We ran DFT-PBE on LiZn2Tl (I4/mmm, No. 139) and found that its density of states within about 0.2 eV of the Fermi energy is 0.323 states/eV per atom and its mean carrier speed at the Fermi energy is 10.96 10⁵ m/s.
When gold is calculated with PET-OMAD-S (machine-learned potential), the bulk elastic modulus is 161 GPa. In experiments on Au (Fm-3m), the bulk modulus is 167 GPa (fcc, ultrasonic).
We ran PET-OMat-S (machine-learned potential) on Zr3Al3C5 (P63/mmc, No. 194) (-1% axial strain in the [1-100] direction) and found that its ΔE vs. the undeformed cell is 1.330 meV/atom and its uniaxial tensile stress (negative in compression) is -3.488 GPa.
We ran PBE+D3(BJ) on LuTlPI (R3m, No. 160) (under biaxial strain of -3.6% in the (0001) plane, other dimensions fixed) and found that its ΔE vs. the undeformed cell is 22.78 meV/atom and its average in-plane stress (σ_xx + σ_yy)/2 (tensile > 0) is -3.625 GPa.
We ran GW (G0W0 from PBE) on ScCu2InO4 (P-3m1, No. 164) (under biaxial strain of +1% in the (0001) plane) and found that its theoretical minimum vertical band gap is 2.188 eV.
We ran DFT-PBEsol on Ti2CO2 (I-4m2, No. 119) (at p = 6 GPa) (remark: doubtful) and found that its low-frequency dielectric constant is 24.7.
When CdZnSSe (P3m1, No. 156) is calculated with PBE+D3(BJ) (remark: without LO-TO splitting), the highest Γ-point phonon frequency is 300 cm-1.
We ran PBE+D3(BJ) on TaWAs2Cl2 (P-6m2, No. 187) and found that its formation enthalpy is -0.08 eV atom⁻¹.
We ran MACE-MPA-0 (machine-learned potential) on Ruddlesden–Popper Li2SrNb2O7 (I4/mmm, No. 139) (under biaxial strain of +3% in the (001) plane) and found that its ΔE vs. the undeformed cell is 18.25 meV/atom and its average in-plane stress (σ_xx + σ_yy)/2 (tensile > 0) is 7.618 GPa.
We ran DFT-PBEsol on CdMnSeTe (R3m, No. 160) (FM state) and found that its cell volume per atom is 29.0 Å3/atom.
When VNb3S4Se4 (P-3m1, No. 164) (under biaxial strain of +2% in the (0001) plane) is calculated with PBE+D3(BJ), the lattice strain perpendicular to the (0001) planes is -1.160 %.
We ran DFT-PBE on TaW2 (Fmmm) (+1.5% biaxial strain in the (001) plane, other dimensions held) and found that its density of states within about 0.2 eV of the Fermi energy is 0.482 states/eV per atom, its mean carrier speed at the Fermi energy is 7.079 10⁵ m/s, its ΔE vs. the undeformed cell is 13.32 meV/atom and its average in-plane stress (σ_xx + σ_yy)/2 (tensile > 0) is 8.174 GPa.